DFT results

Task: estimate the PBEsol result for Pt5Fe3Mn2 (space group P4/mmm, tetragonal) (remark: not the ground state).
Answer: elastic stiffness constant C13 168.3 GPa, elastic stiffness constant C33 312.2 GPa, elastic stiffness constant C44 115.3 GPa, maximum local spin moment 3.632 μB, Poisson's ratio (Voigt–Reuss–Hill average) 0.303 and longitudinal sound velocity vl (polycrystalline) 4.702 km s⁻¹

Q: What does PBEsol give for CaHgPH (space group R-3m)?
A: The elastic stiffness constant C13 is 29.85 GPa, the elastic stiffness constant C33 is 84.10 GPa, the elastic stiffness constant C44 is 36.95 GPa, the Poisson's ratio (Voigt–Reuss–Hill average) is 0.236, the longitudinal sound velocity vl (polycrystalline) is 4.161 km s⁻¹ and the polycrystalline transverse sound velocity is 2.447 km s⁻¹.

Q: What does HSE06 give for Cu2Co3Ba (space group P6/mmm, hexagonal)?
A: The elastic stiffness constant C13 is 35.47 GPa, the elastic stiffness constant C33 is 132.7 GPa, the elastic stiffness constant C44 is 26.76 GPa, the maximum local spin moment is 1.908 μB, the Poisson's ratio (Voigt–Reuss–Hill average) is 0.303 and the longitudinal sound velocity vl (polycrystalline) is 3.828 km s⁻¹.

Task: estimate the PBEsol result for Sr2ZrO2S2 (space group I4/mmm).
Answer: elastic stiffness constant C13 31.73 GPa, elastic stiffness constant C33 130.1 GPa, elastic stiffness constant C44 35.94 GPa, median of the optical transition energies 6.302 eV, Poisson's ratio (Voigt–Reuss–Hill average) 0.244 and longitudinal sound velocity vl (polycrystalline) 6.007 km s⁻¹

Task: estimate the PBEsol result for Mn5B3 (space group I4/mcm).
Answer: elastic stiffness constant C13 209.6 GPa, elastic stiffness constant C33 408.8 GPa, elastic stiffness constant C44 208.3 GPa, maximum local spin moment 1.324 μB, Poisson's ratio (Voigt–Reuss–Hill average) 0.243 and longitudinal sound velocity vl (polycrystalline) 8.378 km s⁻¹

Task: estimate the PBEsol result for Fe6Co3PdNi2 (space group P4/mmm).
Answer: elastic stiffness constant C13 199.9 GPa, elastic stiffness constant C33 264.5 GPa, elastic stiffness constant C44 118.6 GPa, maximum local spin moment 2.808 μB, Poisson's ratio (Voigt–Reuss–Hill average) 0.347 and longitudinal sound velocity vl (polycrystalline) 5.732 km s⁻¹

Q: What does PBEsol give for MgBaAsH (space group P4/nmm, tetragonal)?
A: The elastic stiffness constant C13 is 28.00 GPa, the elastic stiffness constant C33 is 38.81 GPa, the elastic stiffness constant C44 is 31.21 GPa, the Poisson's ratio (Voigt–Reuss–Hill average) is 0.225, the longitudinal sound velocity vl (polycrystalline) is 4.065 km s⁻¹ and the polycrystalline transverse sound velocity is 2.423 km s⁻¹.

Q: What does PBEsol give for Al3Co4Nb2 (space group P-3m1, trigonal)?
A: The elastic stiffness constant C13 is 108.3 GPa, the elastic stiffness constant C33 is 329.8 GPa, the elastic stiffness constant C44 is 33.54 GPa, the maximum local spin moment is 0.944 μB, the Poisson's ratio (Voigt–Reuss–Hill average) is 0.371 and the longitudinal sound velocity vl (polycrystalline) is 5.975 km s⁻¹.

In the lab, FeCuSb (P4/nmm) shows an ordered moment of 1.5 μB (for Fe, neutron powder diffraction).
Task: estimate the r2SCAN result for FeCuSb (space group P4/nmm, tetragonal).
Answer: elastic stiffness constant C13 66.76 GPa, elastic stiffness constant C33 186.6 GPa, elastic stiffness constant C44 47.05 GPa, maximum local spin moment 2.819 μB, atomic orbital magnetic moment (most magnetic element) 0.056 μB and Poisson's ratio (Voigt–Reuss–Hill average) 0.313

Q: What does PBEsol give for Cu3KRb2As2 (space group R-3m, rhombohedral)?
A: The elastic stiffness constant C13 is 18.24 GPa, the elastic stiffness constant C33 is 48.45 GPa, the elastic stiffness constant C44 is 11.07 GPa, the median of the optical transition energies is 3.275 eV, the Poisson's ratio (Voigt–Reuss–Hill average) is 0.343 and the longitudinal sound velocity vl (polycrystalline) is 2.892 km s⁻¹.

Task: estimate the PBEsol result for Zn4HgSSe4 (space group I-4m2, tetragonal).
Answer: elastic stiffness constant C13 54.28 GPa, elastic stiffness constant C33 86.39 GPa, elastic stiffness constant C44 34.17 GPa, Poisson's ratio (Voigt–Reuss–Hill average) 0.327, longitudinal sound velocity vl (polycrystalline) 4.092 km s⁻¹ and polycrystalline transverse sound velocity 2.077 km s⁻¹

Task: estimate the r²SCAN+D3(BJ) result for ScSbSeTe2 (space group R3m, rhombohedral).
Answer: elastic stiffness constant C13 17.76 GPa, elastic stiffness constant C33 50.44 GPa, elastic stiffness constant C44 20.48 GPa and Poisson's ratio (Voigt–Reuss–Hill average) 0.234